At the r²SCAN, from the optical spectrum level, Au3Rb2 in Immm shows an intraband plasma frequency of 4.03 eV. According to r²SCAN, from the optical spectrum, CdMgCa2 in Fm-3m has an intraband plasma frequency of 5.76 eV. At the r²SCAN, from the optical spectrum level, LiSn2 in I41/amd shows an intraband plasma frequency of 6.13 eV. According to PBEsol, from the optical spectrum, InHgMg in P4mm (wavelength: 250, thickness: 10) has an intraband plasma frequency of 7.81 eV. According to r²SCAN+rVV10, from the optical spectrum, AgPoI in P4/nmm has an intraband plasma frequency of 5.56 eV. At the PBEsol, from the optical spectrum level, Au2CaSr in Fm-3m (wavelength: 633, thickness: 10) shows an intraband plasma frequency of 6.11 eV. At the PBE, from the optical spectrum level, YTe7 in Pm-3m (wavelength: 532, thickness: 10) shows an intraband plasma frequency of 8.45 eV. At the r²SCAN+rVV10, from the optical spectrum level, TaBaS3 in P63/mmc shows an intraband plasma frequency of 2.52 eV. According to r²SCAN+rVV10, from the optical spectrum, Pt2Li5 in P4/mbm (wavelength: 633, thickness: 10) has an intraband plasma frequency of 5.45 eV. According to PBEsol, from the optical spectrum, BeBaP in P-6m2 (wavelength: 800, thickness: 10) has an intraband plasma frequency of 4.01 eV. As measured, YH2 (Fm-3m) has a plasma energy of 4.45 eV (film, ellipsometry). According to r²SCAN+rVV10, from the optical spectrum, δ-YH2 in Fm-3m has an intraband plasma frequency of 4.77 eV. At the r²SCAN, from the optical spectrum level, Sn3Pt2NiMg3 in P-62m shows an intraband plasma frequency of 5.32 eV. According to r²SCAN, from the optical spectrum, Li2CaBi2 in I4/mmm (wavelength: 633, thickness: 10) has an intraband plasma frequency of 4.96 eV. At the r²SCAN, from the optical spectrum level, Zr2BCl2 in P-3m1 shows an intraband plasma frequency of 3.83 eV. According to r²SCAN, from the optical spectrum, Sn2AuCs2 in Cmcm has an intraband plasma frequency of 2.72 eV. At the r²SCAN, from the optical spectrum level, CdPt2Y in Fm-3m shows an intraband plasma frequency of 6.66 eV.